{"compound": "AgIn₃As₂S₂", "space_group": "P4̄m2", "system": "pressure: 4.5 GPa", "method": "hybrid DFT (HSE06)", "volume [Å3/atom]": 24.9}
{"compound": "Sr₂Cu₂Ga", "space_group": "Immm", "method": "DFT (PBEsol)", "lowest zone-center optical phonon frequency (negative if imaginary) [cm^-1]": 88.69}
{"compound": "CO2", "space_group": "C2221", "method": "DFT (PBEsol)", "remark": "without LO-TO splitting", "highest optical phonon frequency at Γ [cm^-1]": 1244, "experimental value": "CO2 (alpha-CO2 (cubic), Pa-3): highest zone-centre phonon 2344 cm⁻¹ (film, 65 K, infrared transmission spectroscopy)"}
{"compound": "Ge₃SSe₂", "space_group": "C2/c", "method": "PET-OMat-S (machine-learned potential)", "remark": "without LO-TO splitting", "highest optical phonon frequency at Γ [cm^-1]": 178}
{"compound": "Rb2K2HgP2", "space_group": "R-3m", "method": "DFT (r2SCAN)", "formation enthalpy [eV atom⁻¹]": -0.47}
{"compound": "Na₂InRhCl₆", "space_group": "R3", "system": "constrained to the Na₂LiRhCl₆ lattice", "method": "PET-OMat-S+D3(BJ) (machine-learned potential)", "lowest zone-center optical phonon frequency (negative if imaginary) [cm^-1]": 72.62}
{"compound": "SrHg₂As₂", "space_group": "R3̄m", "system": "constrained to the SrSn₂As₂ lattice", "method": "DFT (PBEsol)", "D(E) averaged from about 0.2 eV below to about 0.2 eV above E_F [states/eV per atom]": 0.159}
{"compound": "V₅Cu", "space_group": "Cmmm", "method": "DFT (PBEsol)", "remark": "without LO-TO splitting", "highest optical phonon frequency at Γ [cm^-1]": 295}
{"compound": "Sr₂Ca₂Mg₂P₂BiSb", "space_group": "Cm", "method": "optB88-vdW", "volume [Å3/atom]": 29.5}
{"compound": "Sr2IrH5", "space_group": "I4mm", "system": "+1.2% uniaxial strain along [001]", "method": "DFT-LDA", "lowest zone-center optical phonon frequency (negative if imaginary) [cm^-1]": 114.3}
{"compound": "MgCd₂HgS₄", "space_group": "Pm", "method": "DFT (r2SCAN)", "lowest zone-center optical phonon frequency (negative if imaginary) [cm^-1]": 28.76, "average high-frequency dielectric constant": 5.474, "mean long-wavelength refractive index": 2.340}
{"compound": "Cs5F4Cl", "space_group": "C2/m", "method": "DFT (PBEsol)", "lowest zone-center optical phonon frequency (negative if imaginary) [cm^-1]": 31.57, "average high-frequency dielectric constant": 2.463, "mean long-wavelength refractive index": 1.570}
{"compound": "Pd₂Te₂SeS", "space_group": "Pm", "method": "PET-OMat-S (machine-learned potential)", "G_Hill [GPa]": 19.76, "Young's modulus (Voigt–Reuss–Hill average) [GPa]": 52.70, "polycrystalline Poisson's ratio ν (Hill average)": 0.334, "longitudinal acoustic velocity (polycrystalline average) [km s⁻¹]": 3.296, "v_t (polycrystal) [km s⁻¹]": 1.646, "elastic Debye temperature θ_D [K]": 196.3}
{"compound": "LaAlGe", "space_group": "P6/mmm", "method": "DFT (PBEsol)", "D(E) averaged from about 0.2 eV below to about 0.2 eV above E_F [states/eV per atom]": 0.340, "Drude plasma energy ħω_p averaged over directions [eV]": 3.138, "unscreened plasma energy in the basal plane [eV]": 3.237, "Drude plasma energy ħω_p along the c axis [eV]": 2.929, "⟨ρλ⟩ (orientational average) [10⁻¹⁶ Ω m²]": 26.77, "ρλ figure of merit for basal-plane transport [10⁻¹⁶ Ω m²]": 26.38}
{"compound": "Cd₄Zn₃S₆Se", "space_group": "R3m", "system": "pressure: 3 GPa", "method": "DFT (r2SCAN)", "remark": "without LO-TO splitting", "highest optical phonon frequency at Γ [cm^-1]": 353}
{"compound": "SrMnRhP₂", "space_group": "I4̄m2", "method": "hybrid DFT (HSE06)", "volume [Å3/atom]": 17.4}